Calculated properties

PBEsol predicts that rhombohedral magnesium mercury zinc telluride (MgHgZn3Te5) [R3m] has a formation energy of -0.41 eV per atom. PBEsol gives tetragonal intermetallic Y3RuAu2 [P4/mmm] a density of states within about 0.2 eV of the Fermi level of 0.616 states/eV per atom, a shear modulus (Hill average) of 39.40 GPa, a Young's modulus (Hill average) of 105.1 GPa, an elastic constant C11 of 160.1 GPa, an elastic constant C12 of 73.65 GPa and an elastic constant C13 of 80.97 GPa. HSE06+D3(BJ) gives monoclinic GeBiTe2Se [C2] (+1% (001) biaxial strain, out-of-plane dimension fixed) a lowest optical phonon at the zone centre (negative if imaginary) of 22.13 cm⁻¹. PET-OMat-S+D3(BJ) (machine-learned potential) predicts that monoclinic yttrium scandium aluminum nitride (YScAl2N4) [C2/m] (biaxially strained by +4.5% in the (001) plane) has a volume of 11.1 Å³ per atom. LDA predicts that orthorhombic nickel tantalum antimonide (Ni6TaSb) [Cmmm] has a density of states within about 0.2 eV of the Fermi level of 0.524 states/eV per atom. GAM predicts that monoclinic Pd2Te2IBr3 [Pm] (remark: doubtful: it includes the strain energy of another functional's geometry) has an energy of mixing from PdTeI2 and PdTeBr2 in the P21/m structure of -1.876 meV/atom. r2SCAN predicts that tetragonal intermetallic Ta2Ag [I4/mmm] has a resistivity times mean free path, ρλ (in the basal plane) of 8.160 10⁻¹⁶ Ω m² and a resistivity times mean free path, ρλ (along c) of 15.76 10⁻¹⁶ Ω m². rVV10 gives rhombohedral ZnPSe3 [R-3] a bulk modulus of 32 GPa. SevenNet-0 (machine-learned potential) predicts that Ba2MgTe2F2 [P-4m2] has a bulk modulus of 38 GPa. r2SCAN predicts that tetragonal intermetallic HfAu4 [I4/m] (ε = +1% along [001], all other strain components zero) has a lowest optical phonon at the zone centre (negative if imaginary) of 68.95 cm⁻¹. PBEsol predicts that tetragonal barium indium gallium oxide (Ba6InGaO10) [I-42m] has a volume of 17.2 Å³ per atom. HSE06 predicts that KLaIn2I5Cl [P1] has a lowest optical phonon at the zone centre (negative if imaginary) of 23.60 cm⁻¹. SevenNet-l3i5 (machine-learned potential) gives tetragonal lanthanum lutetium copper oxide (La3LuCu4O4) [I4mm] (remark: without LO-TO splitting) a highest zone-center phonon of 562 cm⁻¹. r2SCAN predicts that tetragonal indium gallium aluminum antimonide (In4Ga3AlSb8) [P-4m2] (remark: doubtful: the gap is so narrow that the bands may be inverted) has a hole mass (harmonic mean over directions) of 0.045 m_e. MACE-MPA-0 (machine-learned potential) gives cubic SrPbAlNbO6 [F-43m] a shear modulus (Hill average) of 87.62 GPa, a Young's modulus (Hill average) of 222.6 GPa, a highest zone-centre vibration of the computed cell of 766.0 cm⁻¹, a Poisson's ratio (Hill average) of 0.270, a longitudinal speed of sound in a polycrystal of 6.388 km/s and a transverse speed of sound in a polycrystal of 3.584 km/s. MACE-MPA-0 (machine-learned potential) predicts that monoclinic ordered Mo1.5W1.5Pt [C2] has a shear modulus (Hill average) of 58.24 GPa, a Young's modulus (Hill average) of 161.5 GPa, a highest zone-centre vibration of the computed cell of 172.8 cm⁻¹, an energy of mixing from Mo3Pt and W3Pt in the P2/m structure of -4.072 meV/atom, a Poisson's ratio (Hill average) of 0.387 and a longitudinal speed of sound in a polycrystal of 4.410 km/s. SevenNet-0 (machine-learned potential) gives CaSnS2 [P4/mmm] (-3% biaxial strain in the (001) plane) a volume of 23.7 Å³ per atom. LDA gives scheelite-type CaMoO4 [I41/a] (+2% biaxial strain in the (110) plane) a volume of 12.6 Å³ per atom. Measurements on unstrained CaMoO4 (I41/a) find a volume of 12.98 Å³/atom (diffraction). PBEsol gives trigonal intermetallic Cu2Al3 [P-3m1] a density of states within about 0.2 eV of the Fermi level of 0.248 states/eV per atom. PBEsol predicts that cubic manganese cobalt telluride (MnCoTe) [F-43m] has a formation energy of -0.06 eV per atom. PBEsol predicts that orthorhombic intermetallic WRuIrRh [Pmmm] (fixed WRuIrCo cell) has an electron-phonon coupling constant λ of 0.245 and an electrons' mean free path at 300 K of 16.10 nm. PET-OMat-S (machine-learned potential) predicts that LaAuZn2Al [Imm2] has a formation energy of -0.54 eV per atom. PBEsol predicts that orthorhombic Hf2Nb2CN3 [Pmmm] (remark: without LO-TO splitting) has a highest zone-center phonon of 670 cm⁻¹. PBEsol gives orthorhombic lead oxide (Pb3O4) [Pbam] ([010] axis strained uniaxially by +4.5%) a calculated band gap of 0.84 eV. Experiment gives unstrained Pb3O4 (red lead, P42/mbc) a band gap of 2.25 eV. PBEsol predicts that tetragonal intermetallic Zr2ZnIn [P4/mmm] has a density of states within about 0.4 eV of the Fermi level of 0.803 states/eV per atom. r2SCAN predicts that hexagonal titanium ruthenium aluminum carbide (Ti4RuAlC2) [P-6m2] (fixed Zr4RuAlC2 cell) has a density of states within about 0.2 eV of the Fermi level of 0.690 states/eV per atom. r2SCAN gives trigonal PbZnSSe [P3m1] a lowest optical phonon at the zone centre (negative if imaginary) of 45.30 cm⁻¹, a mean lattice thermal conductivity at 300 K of 3.481 W/(m K), a lattice thermal conductivity across the c axis at 300 K of 3.956 W/(m K), a lattice thermal conductivity along the c axis at 300 K of 2.531 W/(m K) and a mean lattice thermal conductivity at 300 K with a single isotope of each element of 3.525 W/(m K). PBEsol predicts that CdHg2ZnTeS3 [Amm2] has a transverse speed of sound in a polycrystal of 1.659 km/s and an elastic Debye temperature of 188.5 K. OFR2 gives Sc4TiC4 [I4/m] (remark: doubtful: it includes the strain energy of another functional's geometry) a formation energy of -0.59 eV per atom. PBEsol+D4 gives tetragonal magnesium selenide (MgSe) [P42/mnm] (biaxially strained by +1.6% in the (100) plane) a static dielectric constant of 7.4. r2SCAN predicts that cubic beryllium cadmium selenide (Be3CdSe4) [P-43m] has a highest zone-centre vibration of the computed cell of 520.3 cm⁻¹ and an energy of mixing from BeSe and CdSe in the F-43m structure of 89.15 meV/atom. LDA gives trigonal zirconium platinum sulfide (Zr2PtS6) [P-3m1] ([1-100] axis strained uniaxially by +1%) an energy relative to the unstrained cell of 0.922 meV/atom and a uniaxial stress, positive in tension of 1.486 GPa.